1. (11-20) InAl4P4As surface [R3m], film thickness 7.9 Å: r2SCAN meta-GGA ionization potential 5.83 eV
2. Ba2In6Sn [P-3m1]: r2SCAN meta-GGA lattice constant a 6.863 Å, lattice constant c 6.690 Å, density 6.586 g/cm³, mean distance to the nearest neighbour 3.168 Å, shortest distance between two atoms 3.004 Å
3. Ru4IrNiAl6 [P4mm], neutral missing Ru atom (v_{Ru}) (site 3 of 4), relative to the pure elements, supercell of 48 atoms: GGA-PBEsol (remark: doubtful) defect formation energy 1.43 eV
4. Hf2TaSe4Te2 [P3m1], P dopant on a Te site (P_{Te}) (next to 3 Hf), substituted fraction x = 1/8: rev-vdW-DF2 density of states within about 0.4 eV of the Fermi level 0.334 states/eV per atom
5. Zn4Se3Te [Amm2], Sb dopant on a Te site (Sb_{Te}), substituted fraction x = 1/4: r2SCAN meta-GGA lattice constant a 4.041 Å, lattice constant b 8.195 Å, lattice constant c 11.65 Å, mean distance from the doped site to its 4 nearest neighbours 2.561 Å, change in volume per atom -0.186 %
6. HfTiS2Se2 [P2/m]: r2SCAN+D3(BJ) lattice constant a 5.973 Å, lattice constant b 3.580 Å, lattice constant c 6.195 Å, density 5.622 g/cm³, mean distance to the nearest neighbour 2.501 Å, β of the conventional cell 90.79 °
7. FePd5 [Cmmm]: HSE06 hybrid DFT net moment 0.88 μB per atom
8. 1T-vanadium(IV) sulfide, F dopant on a S site (F_{S}), with 25% fluorine: DFT-LDA density of states within about 0.4 eV of the Fermi level 0.702 states/eV per atom, net spin moment of the cell 0.001 μB, largest spin moment on one atom 0.001 μB, spin polarisation near the Fermi level 46.84 %
9. Mg8Ag6Sn, thin (10-11)-oriented layer, ~13 Å thick, indexed on the ordered crystal's axes, outermost Ag replaced by Pd: HSE12s work function 3.89 eV
10. (110) Cd2OSe surface [I-42d], film thickness 5.9 Å: DFT-LDA electron affinity 4.69 eV
11. HfPt9Zn2 [P4/mmm], neutral B interstitial, 24-atom cell: HSE06 hybrid DFT density of states within about 0.4 eV of the Fermi level 0.399 states/eV per atom
12. (110) MgYPt2 surface [P4/mmm], film thickness 4.9 Å: BLYP (remark: doubtful) work function 2.94 eV
13. InSiTe3 [P-31m], isolated sheet, 3-layer-thick film: GAM hole mass (harmonic mean over directions) 0.327 m_e
14. thallium(III) oxychloride (TlOCl), Br dopant on a Cl site (Br_{Cl}) in a sheet, substituted fraction x = 1/8: r2SCAN+rVV10 (remark: doubtful) electron affinity 6.26 eV
15. Nb2SSe3 [P-6m2]: rVV10 density of states within about 0.4 eV of the Fermi level 0.753 states/eV per atom
16. 6R-TaSe2 [R3m], Pb substituting for Ta (site 2 of 2), 1 in 8: MACE-MPA-0 (machine-learned potential) (remark: doubtful: it includes the strain energy of another functional's geometry) substitution energy 3.30 eV
17. Mg2GaBiN4 [Pmc21]: r2SCAN meta-GGA volume 13.5 Å³ per atom
18. BaGaP2O8 [C2/m]: GGA-PBEsol (remark: doubtful: the average over energy may be far from the value at the Fermi level itself, and can even change the other way) density of states within about 0.4 eV of the Fermi level 0.680 states/eV per atom
19. Hf6CN [P-31c], neutral interstitial H atom (H_{i}), periodic cell with 32 atoms: r2SCAN meta-GGA largest shift of a host atom 0.019 Å
20. HgZn4S4Se [Imm2]: PET-OMat-S (machine-learned potential) (remark: without LO-TO splitting) top optical phonon 304 cm⁻¹
21. (10-10) Ag2V3S6Te surface [P-62m], film thickness 14.1 Å: SG4 work function 4.54 eV
22. ZrCuSiP [P4/nmm], Zn dopant on a Cu site (Zn_{Cu}), substituted fraction x = 1/8: r2SCAN meta-GGA (remark: doubtful) substitution energy 0.64 eV
23. (010) In4GaAs4Sb surface [Cm], film thickness 6.5 Å: r2SCAN meta-GGA mean distance to the nearest neighbour 2.586 Å, distance between the film's outermost nuclei 5.202 Å, shortest distance between two atoms 2.430 Å
24. K3Na3Bi2 [P3m1]: HSEsol calculated band gap 0.32 eV
25. Hf2Ni2Ga, thin (101)-oriented layer, ≈12-Å-thick layer, indices in the ordered crystal's lattice basis: SG4 density of states within about 0.2 eV of the Fermi level 0.711 states/eV per atom
26. NaBC [P6_3/mmc], Sr dopant on a Na site (Sr_{Na}), with 7.14% strontium: SOGGA11-X (remark: doubtful) net spin moment of the cell 0.000 μB, largest spin moment on one atom 0.000 μB
27. Si8C7Ge [F-43m], neutral missing C atom (v_{C}) (site 2 of 2), relative to the pure elements, supercell of 64 atoms: SevenNet-l3i5 (machine-learned potential) defect formation energy 2.58 eV
28. IrGa2O6, (010) film, about 10 Å thick (on the ordered crystal's own axes), with Se for the outermost O: GGA-PBEsol density of states within about 0.2 eV of the Fermi level 0.533 states/eV per atom, spin polarisation near the Fermi level 0.62 %, largest spin moment on one atom 0.075 μB
29. Pb5SSe3Te [I4mm], neutral missing Pb atom (v_{Pb}) (next to 5 Se and 1 Te), periodic cell with 30 atoms: GGA-PBEsol calculated widest gap near the Fermi level 0.389 eV, calculated gap between filled and empty levels 0.000 eV
30. Hf3TiIr2Al16 [I4mm]: PET-OMat-S (machine-learned potential) transverse speed of sound in a polycrystal 3.199 km/s, elastic Debye temperature 412.4 K
31. germanium(II) iodide (GeI2) [P6_3mc]: GLLB-SC calculated band gap 3.06 eV [experimental value: GeI2 (P-3m1): band gap = 2.59 eV (optical measurement)]
32. Hf2ZrNbN4 [R-3m], (11-20) surface, 7.9 Å film: r2SCAN+D3(BJ) work function 3.46 eV